- monoclinic ordered Rb0.5K1.5AuP (Pm), V_P× (site 1 of 2), 32-atom cell: r2SCAN+D3(BJ) (remark: doubtful: the moment doesn't fit the electron count, so bands are partly filled on this k-mesh) net spin moment of the cell 0.750 μB, largest spin moment on one atom 0.034 μB
- nickel diselenide, V_Se× in a sheet, 36-atom cell, Se-rich: HSE06 hybrid DFT defect formation energy 0.84 eV
- YInO3 (P63cm), Cu substituting for In, 1 in 6: B1WC calculated widest gap near the Fermi level 2.046 eV, calculated gap between filled and empty levels 2.046 eV; vs expt.: undoped YInO3 (P63cm): band gap = 3.8 eV (powder, diffuse reflectance edge)
- MgZn6O7 (R3m), Al substituting for Zn (site 2 of 6), 4.17% Al: r2SCAN meta-GGA lattice constant a 3.222 Å, lattice constant c 55.10 Å, mean distance from the doped site to its 4 nearest neighbours 1.799 Å, change in volume per atom -0.049 %
- tetragonal Ca4InSnGe4 (P4/m): WC density of states within about 0.4 eV of the Fermi level 0.431 states/eV per atom
- tetragonal Sc5CuZn4 (P4/mmm), V_Sc× (site 3 of 3), 40-atom cell, from the pure elements: r2SCAN meta-GGA defect formation energy 2.08 eV
- tetragonal LaRh2Si2 (100) (I4/mmm), 8.2 Å film: r2SCAN meta-GGA mean distance to the nearest neighbour 2.490 Å, distance between the film's outermost nuclei 6.726 Å, shortest distance between two atoms 2.309 Å
- orthorhombic ZnSiPAs (I212121), Ge_As, 1 in 8: optPBE-vdW (remark: doubtful) net spin moment of the cell 0.180 μB, largest spin moment on one atom 0.043 μB
- ScMn3Ni8 (P3m1), Cu substituting for Mn (next to 3 Mn, 12 Ni and 1 Sc), 1 in 9: GGA-PBEsol lattice constant a 4.669 Å, lattice constant c 7.594 Å, mean distance from the doped site to its 16 nearest neighbours 2.740 Å, change in volume per atom -0.338 %
- FrNa2LiCu2P2 (C2/m): GGA-PBEsol mean electron mass 0.24 m_e
- cubic TiTaMoRh (F-43m): r2SCAN meta-GGA density of states within about 0.2 eV of the Fermi level 0.440 states/eV per atom, mean Fermi velocity 3.526 10⁵ m/s
- tetragonal ordered Mg0.75Zn0.25La (P4/mmm), V_La× (14-fold site), 32-atom cell, from the pure elements: HSE06 hybrid DFT (remark: doubtful: it includes the strain energy of another functional's geometry) defect formation energy 1.92 eV
- monoclinic GeSiC (Cm), V_Si× (next to 2 C), 36-atom cell, from the pure elements: HSE06 hybrid DFT (remark: doubtful: it includes the strain energy of another functional's geometry) defect formation energy 2.94 eV
- TiRu, (110) slab, about 9 Å thick, with Fe for the outermost Ti: GGA-PBEsol mean distance to the nearest neighbour 2.514 Å, height between the outermost atoms 6.251 Å, distance from a replaced site to the nearest atom of the rest of the film 2.566 Å
- tetragonal HfTaV2Ge2 (P4mm), Zr_Hf, 1 in 4: GGA-PBEsol substitution energy -0.15 eV
- Ti3VC2P2 (P3m1): BEEF-vdW density of states within about 0.4 eV of the Fermi level 0.474 states/eV per atom
- trigonal Sr2PtSn6 (10-10) (P-3m1), 11.6 Å film: r2SCAN+SOC surface energy 0.41 J/m2
- monoclinic ordered MgGa0.5Al0.5InO4 (Cm): MACE-MPA-0 (machine-learned potential) volume 11.6 Å³/atom
- RbKSc2S4 (P-6m2), Ca substituting for Sc, 1 in 8: mBEEF (remark: doubtful: the moment doesn't fit the electron count, so bands are partly filled on this k-mesh) net spin moment of the cell 0.502 μB, largest spin moment on one atom 0.044 μB
- Li4Al2GaBSe8 (C2): TASK (remark: doubtful) mean electron mass 0.61 m_e
- orthorhombic ZrTaN3 (100) (Pnma), 8.6 Å film: EV93 electron affinity 4.03 eV
- RbHI2 (I4/mcm): GGA-PBEsol (remark: doubtful) mean electron mass 0.29 m_e
- cubic cesium tellurium iodide (Fm-3m), Br_I, 1 in 24: r2SCAN meta-GGA lattice constant a 11.87 Å, mean distance from the doped site to its nearest neighbour 2.751 Å, change in volume per atom -0.630 %
- orthorhombic SrSn5 (010) (Immm), 13.9 Å film: PET-MAD-S 1.6 (machine-learned potential) surface energy 0.59 J/m2
- trigonal YScCu2Ga2 (P-3m1): r2SCAN meta-GGA lattice constant a 4.257 Å, lattice constant c 6.797 Å
- MgScNiCu (F-43m): r2SCAN meta-GGA volume 15.3 Å³/atom
- LaOAt, V_At× in a sheet, 24-atom cell, from the pure elements: GGA-PBEsol defect formation energy 3.17 eV
- tetragonal BaMg2Ge2 (100) (I4/mmm), 6.9 Å film: rVV10 surface energy 0.93 J/m2
- monoclinic Ta2ZnBr2Cl4 (C2/m): rev-vdW-DF2 energy of mixing from Ta2ZnBr6 and Ta2ZnCl6 in the C2/m structure 14.40 meV/atom
- tetragonal Ba3Mg4Zn4 (I-42m), K_Ba, 1 in 9: r2SCAN meta-GGA density of states within about 0.4 eV of the Fermi level 0.757 states/eV per atom
- tetragonal RhNiZn2 (P4/mmm): GGA-PBEsol density of states within about 0.4 eV of the Fermi level 0.434 states/eV per atom
- monoclinic Cu2ZnSiSe3Te (Cm), Cu_Te×, 32-atom cell, from the pure elements: HSE06 hybrid DFT (remark: doubtful: it includes the strain energy of another functional's geometry) defect formation energy 2.86 eV